We ran PET-MAD-S 1.6 (machine-learned potential) on TiCu in R-3m and found that its ΔH<sub>f</sub> is 0.1 eV per atom. Experiment gives TiCu (P4/nmm) a formation enthalpy of -22.25 kJ/mol, or -0.1153 eV/atom (calorimetry).

When LiZnP in F-43m (+1% uniaxial strain along [001]) is calculated with HSE06@PBE, the calculated VBM–CBM gap is 1.9 eV. In experiments on unstrained LiZnP (F-43m), the band gap is 2.04 eV (optical measurement at room temperature).

When delta-niobium nitride is calculated with rev-vdW-DF2, the bulk modulus K is 314 GPa. In experiments on it, the bulk modulus is 319 GPa (on a polycrystal).

We ran PET-MAD-S 1.6 (machine-learned potential) on Na<sub>2</sub>LiClBr<sub>2</sub> in P3m1 and found that its volume per atom is 23 Å³ per atom.

When Sc<sub>2</sub>In<sub>2</sub>AlGaN<sub>6</sub> in Pm is calculated with DFT (PBE), the a is 5.537 Å, the unit-cell parameter b is 3.178 Å, the c is 7.674 Å, the mass per unit volume is 6.151 g cm⁻³, the avg. NN distance r<sub>NN</sub> is 2.179 Å and the cell angle beta (conventional cell) is 90.19 °.

When Ca<sub>3</sub>SnI<sub>8</sub> in P3m1 (-1% (0001) biaxial strain) is calculated with rev-vdW-DF2, the strain perpendicular to the (0001) plane is 0.795 %.

We ran DFT (PBE) on NbWZr<sub>2</sub>Se<sub>8</sub> in P3m1 (under an applied pressure of 6 GPa) and found that its density of states N(E) averaged over approximately E<sub>F</sub> ± 0.4 eV is 0.402 states/eV per atom.

We ran DFT (PBEsol) on LaRu<sub>3</sub>Si<sub>2</sub> in P6/mmm (initial space group P63/m) and found that its density of states N(E) averaged over approximately E<sub>F</sub> ± 0.4 eV is 0.860 states/eV per atom and its energy relative to the P6/mmm phase is 0.98 meV atom⁻¹.

When NbSiC<sub>2</sub> in P3m1 is calculated with SevenNet-0 (machine-learned potential) (remark: without LO-TO splitting), the top zone-centre optical mode is 795 cm^-1.

We ran DFT (PBE) on Al<sub>8</sub>P<sub>5</sub>As<sub>3</sub> in Pm (cell parameters taken from Ga<sub>8</sub>P<sub>5</sub>As<sub>3</sub>) and found that its avg. NN distance r<sub>NN</sub> is 2.401 Å and its mean Al-site bond distance (CN = 4) is 2.422 Å.

When Cs2LiInCl6 in Fm-3m is calculated with rSCAN, the calculated VBM–CBM gap is 3.3 eV.

When CuFePt<sub>2</sub>F<sub>12</sub> in P-1 is calculated with MACE-MPA-0 (machine-learned potential), the bulk modulus K is 35 GPa.

We ran RPBE on B3 zirconium carbide and found that its Poisson's ratio (Voigt–Reuss–Hill average) is 0.378, its longitudinal wave speed c<sub>L</sub> in a polycrystal is 6.277 km/s, its S-wave velocity of the polycrystalline material is 2.776 km/s and its Debye temperature from elastic wave velocities is 364.8 K. Experiment gives ZrC (Fm-3m) a longitudinal speed of sound of 8.24 km/s (298 K) and a Debye temperature of 587 K (diffraction). Experiment gives ZrC (cubic, Fm-3m) a Poisson's ratio of 0.19.

We ran DFT-LDA on Hf<sub>3</sub>SSe<sub>5</sub> in R3 (+1% (0001) biaxial strain, out-of-plane dimension fixed) and found that its harmonic mean of the directional hole effective masses is 0.562 m₀.

When NaBaTiBiO6 in F-43m, No. 216 (+2% axial strain in the [001] direction) is calculated with DFT (PBE), the mass per unit volume is 6.151 g cm⁻³, the avg. NN distance r<sub>NN</sub> is 2.176 Å, the d<sub>min</sub>(O–first shell) is 1.965 Å, the maximum first-shell O–neighbour separation r<sub>max</sub> is 2.141 Å and the average lateral strain is -0.416 %.

When B<sub>2</sub>PN in P-4m2 is calculated with DFT (PBEsol), the Debye temperature from elastic wave velocities is 1305 K.